ThFe5 (P6/mmm): theory against experiment

### Volume
| source | value | notes |
|---|---|---|
| PBE | 14.93 Å³/atom | calculated |
| r2SCAN | 15.26 Å³/atom | calculated |
| measured | 15.34 Å³/atom | diffraction |